cubic GeLiLuNi in F-43m
functional: LDA
electron effective mass m*: 0.55 m_0

orthorhombic AlBiN<sub>2</sub>Sc<sub>4</sub> in Amm2
functional: r2SCAN
unit-cell parameter a: 14.32 angstrom
lattice constant b: 3.308 angstrom
lattice parameter c: 5.724 angstrom
ρ<sub>calc</sub>: 5.435 g/cc
average nearest-neighbor distance: 2.441 angstrom
average bond length from Al to its 12 closest atoms: 3.164 angstrom

orthorhombic AlO<sub>3</sub>Ti in Pnma
functional: r2SCAN
calculated bandgap: 0.0 eV

orthorhombic NbTa<sub>2</sub>W<sub>3</sub>(010) surface in Cmmm, slab thickness = 20.4 Å
functional: r2SCAN
E<sub>surf</sub>: 3.0 J/m^2

hexagonal AgGe<sub>2</sub>La<sub>2</sub>Pd(11-20) surface in P-6m2, slab thickness = 8.8 Å
functional: r2SCAN
work function: 3.9 eV

CoNi2Al2 in R-3m, (10-11) surface, 9.1 Å film
functional: PBEsol
work function: 4.4 eV

hexagonal Al<sub>6</sub>FeSi<sub>2</sub>(10-10) surface in P-62m, slab thickness = 5.8 Å
functional: PBEsol
E<sub>surf</sub>: 1.1 J/m^2

rhombohedral Au<sub>2</sub>Cu<sub>3</sub>InSn<sub>6</sub>(11-20) surface in R-3, slab thickness = 3.7 Å
functional: HSE12s
remark: doubtful
work function: 4.4 eV

trigonal CuIn<sub>2</sub>NiPd in P3m1
functional: PBEsol
C<sub>33</sub>: 220.1 GPa
C<sub>44</sub>: 18.91 GPa
Poisson's ratio ν<sub>H</sub> in the Hill approximation: 0.402

tetragonal AgBiOSe(101) surface in P4/nmm, slab thickness = 7.3 Å
functional: HSEsol+SOC
calculated bandgap: 0.8 eV
experimental value: bulk AgBiOSe (P4/nmm): band gap 0.96 eV (powder, optical characterization)

TiNbMo4Ru2 in R-3m
functional: PBEsol
average DOS within approximately ±0.2 eV of the Fermi level: 1.086 states/eV per atom
shear modulus (VRH average): 94.74 GPa
Young's modulus E in the Hill approximation: 252.9 GPa
C<sub>11</sub>: 377.1 GPa
C<sub>12</sub>: 189.6 GPa
C<sub>13</sub>: 194.3 GPa

tetragonal PdPtSi in P4/nmm
functional: HSE06
cell volume per atom: 15 Å^3/atom